TiSi2GeO8 in P-1, at 12 GPa
functional: PBEsol
harmonic mean of the directional hole effective masses: 1.406 m0

FePtNi2 in Pmm2
functional: PBE
mean atomic volume: 12.5 Å^3/atom

NbIr in P4/mmm
functional: PET-OMat-S (machine-learned potential)
formation energy: -0.51 eV atom⁻¹

Ca3Au3SbPAs in P-6, No. 174
functional: MACE-MPA-0 (machine-learned potential)
formation energy: -0.76 eV atom⁻¹

Sn2Ge2SeTe3 in Cm, No. 8, under uniaxial strain of -3% in the [001] direction, other dimensions fixed
functional: HSE06@PBE
computed bandgap: 0.44 eV

CsCl in Pm-3m, No. 221, biaxial ε_∥ = -1.5%, (110) plane
functional: PET-OMAD-S (machine-learned potential)
mean atomic volume: 32.9 Å^3/atom
expt.: unstrained CsCl (Pm-3m): volume 35.04 Å³/atom (diffraction)

chalcopyrite CuGaSe2
functional: PBE
mean atomic volume: 22.8 Å^3/atom
expt.: volume 21.76 Å³/atom (293 K, diffraction)

TiSi3O8 in P-4, No. 81
functional: optB86b-vdW
remark: doubtful: it includes the strain energy of another functional's geometry
formation energy: -2.95 eV atom⁻¹